Task: estimate the PET-MAD-S 1.6 (machine-learned potential) result for Hf2CTe [R-3m].
Answer: lowest optical phonon frequency at Γ (imaginary shown as negative) 110.7 cm^-1

Q: What does PET-OMat-S (machine-learned potential) give for Sc4Ru3In [P4/mmm]?
A: The lowest optical phonon frequency at Γ (imaginary shown as negative) is 96.19 cm^-1.

Q: What does PET-OMat-S (machine-learned potential) give for Au5InSb [No. 123]?
A: The formation energy from the elements is -0.05 eV/atom.

Q: What does HISS give for VTe2 [No. 164] (+1.2% shear strain between [1-100] and [0001])?
A: The magnetization M is 0.54 μB per atom.

Q: What does r2SCAN give for LiAgS [No. 31]?
A: The mean clamped-ion dielectric constant is 5.586 and the n_avg (long-wavelength limit, mean over directions) is 2.364.

Task: estimate the HISS result for Zr3N2 [No. 166].
Answer: volume per atom 14.3 Å^3/atom

Q: What does PBEsol give for Mo2Ru2CN [Imm2]?
A: The lowest optical phonon frequency at Γ (imaginary shown as negative) is -30.18 cm^-1.

Task: estimate the LDA result for LuZn2In [No. 225].
Answer: incompressibility 83 GPa

Task: estimate the MS-B86bl result for Ti5NbAl2C4 [No. 156].
Answer: volume per atom 12.9 Å^3/atom

Q: What does rSCAN give for ZrRu4Zn2Ge [No. 123]?
A: The density of states within about 0.2 eV of the Fermi energy is 0.905 states/eV per atom.

Q: What does HSE06 give for MgScPdNi [No. 216]?
A: The single-crystal elastic constant C44 is 45.78 GPa, the Poisson's ratio (Voigt–Reuss–Hill average) is 0.363, the polycrystalline longitudinal sound velocity is 4.905 km s⁻¹, the polycrystalline transverse sound velocity is 2.274 km s⁻¹ and the Debye temperature from elastic constants is 302.8 K.

Q: What does rev-vdW-DF2 give for Ca3SeC3 [No. 187] (-0.75% uniaxial strain along [0001])?
A: The volume per atom is 18.8 Å^3/atom.

Task: estimate the AM05 result for Pt2Au [No. 164].
Answer: product of resistivity and electron mean free path in the ab plane 4.954 10⁻¹⁶ Ω m² and ρ × λ parallel to the c axis 8.064 10⁻¹⁶ Ω m²

Task: estimate the SOGGA result for Cd2GeSiAs4 [No. 82] (remark: doubtful: the gap is so narrow that the bands may be inverted).
Answer: reciprocal of the direction-averaged inverse hole effective mass 0.053 m₀

Q: What does PET-OMAD-S (machine-learned potential) give for Ca3AlN3 [No. 123] (+2% uniaxial strain along [001], other dimensions held)?
A: The lowest optical phonon frequency at Γ (imaginary shown as negative) is 151.4 cm^-1.

Q: What does PBEsol give for Cu2CaCl4 [No. 111]?
A: The electron effective mass is 0.37 m₀.

Q: What does optB86b-vdW give for NaCrTiS4 [No. 8] (at 2.5 GPa)?
A: The magnetization M is 0.43 μB per atom.

Task: estimate the MS2 result for Lu2PtAl3 [R-3m].
Answer: volume per atom 18.1 Å^3/atom

Task: estimate the LDA result for MgSn2S3 [No. 71] (remark: doubtful: it includes the strain energy of another functional's geometry).
Answer: formation energy from the elements -0.81 eV/atom

In experiments on NO2 (P21/c) at ambient pressure, the volume is 13.54 Å³/atom (228 K, diffraction).
Task: estimate the rVV10 result for monoclinic NO2 (at 2 GPa).
Answer: volume per atom 11.4 Å^3/atom

Task: estimate the r²SCAN+D3(BJ)-ATM result for Bi3SbO2Se4 [No. 8] (remark: doubtful: it includes the strain energy of another functional's geometry).
Answer: formation energy referenced to the Cmc21 phases of Bi2OSe2 and Sb2OSe2 -16.11 meV atom⁻¹

Task: estimate the LDA result for BaMgGa2Al [No. 119].
Answer: formation energy from the elements -0.40 eV/atom

Task: estimate the PBEsol result for Sr6PbO8 [No. 225] (remark: without LO-TO splitting).
Answer: highest Γ-point phonon frequency 444 cm^-1

Experimentally, Cd0.75Hg0.25Te (alloy, F-43m) has an optical gap of 1.03 eV (film, electrodeposited, annealed at 300 C, optical absorption).
Task: estimate the HSE06 result for Cd3HgTe4 [No. 156].
Answer: calculated band gap 0.96 eV

Task: estimate the PET-OMat-S (machine-learned potential) result for Mg2CdZn2O5 [R3m] (remark: without LO-TO splitting).
Answer: highest Γ-point phonon frequency 612 cm^-1

Task: estimate the GFN1-xTB (tight binding) result for B2NP [No. 115] (+1.6% biaxial strain in the (001) plane).
Answer: reciprocal of the direction-averaged inverse hole effective mass 0.415 m₀, strain energy 6.555 meV atom⁻¹ and mean in-plane stress σ∥ (positive = tensile) 7.218 GPa

Task: estimate the PBEsol result for MoCoRh5In [No. 47].
Answer: density of states within about 0.2 eV of the Fermi energy 0.847 states/eV per atom, spin polarisation of the electronic states near the Fermi level -13.65 %, polycrystalline shear modulus in the Voigt-Reuss-Hill approximation 129.9 GPa, aggregate Young's modulus Y (VRH) 331.6 GPa, highest spin moment of any atom 0.569 μ_B and Poisson's ratio (Voigt–Reuss–Hill average) 0.276

Q: What does r2SCAN give for PtNi [No. 166]?
A: The lowest optical phonon frequency at Γ (imaginary shown as negative) is 130.2 cm^-1.

Q: What does MACE-MPA-0 (machine-learned potential) give for TiVMoCo [F-43m]?
A: The incompressibility is 194 GPa.

Q: What does HSE06 give for VSe4 [No. 124]?
A: The calculated band gap is 0.00 eV.

Q: What does HSE06 give for ZrAg5Ga [No. 123]?
A: The formation energy from the elements is 0.18 eV/atom.

Q: What does PBEsol give for MnZrF6 [R-3]?
A: The lowest optical phonon frequency at Γ (imaginary shown as negative) is 19.66 cm^-1.